Calculated properties

AlHfIr2 (Fm-3m), on the lattice of MgHfIr2 by SOGGA11 => density of states N(E) averaged over approximately EF ± 0.2 eV 0.898 states/eV per atom, average band velocity magnitude at EF 3.201 10⁵ m/s, direction-averaged ωp 4.820 eV, directionally averaged resistivity–mean free path product 8.394 10⁻¹⁶ Ω m²
orthorhombic ClCs5I4 (Immm, No. 71) by DFT-PBEsol => average electronic part of the relative permittivity 2.819, zero-frequency electronic refractive index (directional average) 1.679
delafossite AgAlO2 (R-3m, No. 166), biaxial ε∥ = -0.8%, (0001) plane by PET-MAD-S 1.6+D3(BJ) (machine-learned potential) => average lattice thermal conductivity at 300 K 54.62 W/m-K, lattice thermal conductivity perpendicular to the c axis at 300 K 59.07 W/m-K, lattice thermal conductivity parallel to c (300 K) 45.73 W/m-K, isotropic average of the lattice thermal conductivity tensor at 300 K in the absence of isotopic disorder 55.40 W/m-K
trigonal F6LiRbZr (P312, No. 149) by DFT (r2SCAN) => theoretical density 3.198 g/cm3, ⟨dNN⟩ 2.109 Å, cell length a 5.412 Å, c lattice constant 6.093 Å, average Rb-site bond length (6 nearest neighbors) 2.824 Å
tetragonal Pd2VZn (P4/mmm, No. 123) by hybrid DFT (HSE06) => softest optical mode frequency at q = 0 (negative if unstable) 103.4 cm-1
BiScO3 (R-3) by r2SCAN+D3(BJ) => volume 13.6 Å³/atom [expt.: BiScO3 (C2): volume 13.73 Å³/atom (diffraction)]
trigonal O2PSY (P3m1, No. 156) by DFT (r2SCAN) => harmonic mean of the directional hole effective masses 1.556 mₑ
tetragonal AlAsGa2Sb2 (I-4m2, No. 119), uniaxial strain ∥ [110]: -1% by PET-OMat-S (machine-learned potential) => softest optical mode frequency at q = 0 (negative if unstable) 27.79 cm-1
hexagonal MoO3 (P63, No. 173), +2.4% equibiaxial strain in (10-10), other strain components zero by B1WC => computed direct gap Eg,dir 3.859 eV [expt.: MoO3 (orthorhombic alpha-MoO3, Pnma): smallest direct gap 3.2 eV (nanostructure, diffuse reflectance spectroscopy)]
trigonal CdS2Se2Zn3 (P3m1, No. 156) by DFT-PBEsol => elastic stiffness c13 42.64 GPa, elastic stiffness c33 122.8 GPa, elastic stiffness c44 21.61 GPa, VRH Poisson's ratio 0.328, longitudinal acoustic velocity (polycrystalline average) 4.496 km s⁻¹, transverse acoustic velocity vT in polycrystalline form 2.275 km s⁻¹
tetragonal CdHg2Te4Zn (P-4m2, No. 115) by PBEsol+D3(BJ) (remark: without LO-TO splitting) => maximum zone-center phonon frequency (no LO-TO splitting) 192 cm-1
tetragonal CdMgP4Si2 (I-4, No. 82) by DFT-PBEsol => bulk modulus 80 GPa
L12 MnNi3 (Pm-3m, No. 221), uniaxial strain ∥ [110]: +1% by MVS => magnetic moment per atom 1.40 μ_B/atom [expt.: unstrained MnNi3 (Cu3Au type (L1_2), Pm-3m): saturation moment per atom 1.02 μB]
monoclinic Br3In (C2/m, No. 12) by HSE06+BSE => Eb (lowest direct exciton) 1.005 eV, lowest optically allowed excitonic transition energy 3.311 eV, index of refraction n at a wavelength of 589 nm accounting for electron-hole attraction 2.149
TiRh5 (Cmmm) by RPA@r2SCAN => formation enthalpy -0.39 eV/atom
orthorhombic CuTa3 (Cmmm, No. 65) by mBEEF => density of states N(E) averaged over approximately EF ± 0.2 eV 0.833 states/eV per atom, average band velocity magnitude at EF 4.267 10⁵ m/s
triclinic AlCdLuSe3Te (P1, No. 1) by DFT-PBEsol (remark: without LO-TO splitting) => maximum zone-center phonon frequency (no LO-TO splitting) 359 cm-1
Mo4ZnC2P (P-6m2) by MACE-MPA-0 (machine-learned potential) => formation enthalpy -0.20 eV/atom
BaCaPI (R3m) by DFT-PBEsol => volume 33.4 Å³/atom
tetragonal PdTi3 (I4/mmm, No. 139) by rev-vdW-DF2 => formation enthalpy -0.25 eV/atom
cubic Ir3V (Pm-3m, No. 221) by DFT (r2SCAN) => density of states N(E) averaged over approximately EF ± 0.4 eV 0.594 states/eV per atom
cubic CaF6Pd (Fm-3m, No. 225), biaxial ε∥ = +3%, (111) plane by vdW-DF-cx => energy relative to the unstrained structure 3.316 meV atom⁻¹, average in-plane normal stress (+ tensile, − compressive) 0.987 GPa
SrMgIrGa (R3m), on the lattice of SrMgNiGa by DFT (r2SCAN) => ⟨dNN⟩ 2.732 Å, average Ir-site bond length (6 nearest neighbors) 2.586 Å
rhombohedral AsCuSeSn (R3m, No. 160) by DFT (LDA) (remark: without LO-TO splitting) => maximum zone-center phonon frequency (no LO-TO splitting) 248 cm-1
orthorhombic CdTe2Zn (Pmc21, No. 26), [100]–[001] shear strain: +1.5% by DFT-PBEsol => softest optical mode frequency at q = 0 (negative if unstable) 29.57 cm-1
tetragonal Ge2NiPd2Ru (P-4m2, No. 115) by hybrid DFT (HSE06) => bulk modulus 176 GPa
SrCaCl2Br2 (P-1) by OFR2 => computed band gap Eg 5.28 eV
orthorhombic HgSSi (Pmn21, No. 31) by DFT-PBEsol => formation enthalpy -0.10 eV/atom
monoclinic S2SeTe2Zn5 (Cm, No. 8), biaxial ε∥ = +2%, (001) plane by GW (G0W0 from r2SCAN) => computed direct gap Eg,dir 2.251 eV
orthorhombic CHf3N3Nb (Pmmm, No. 47), cell parameters taken from Hf3ZrCN3 by hybrid DFT (HSE06) => computed band gap Eg 0.00 eV
monoclinic AuCl4K5 (C2/m, No. 12) by DFT-PBEsol => softest optical mode frequency at q = 0 (negative if unstable) 39.51 cm-1, average electronic part of the relative permittivity 2.697, zero-frequency electronic refractive index (directional average) 1.642
trigonal HfS2Te2Zr (P-3m1, No. 164) by rVV10 => softest optical mode frequency at q = 0 (negative if unstable) 25.56 cm-1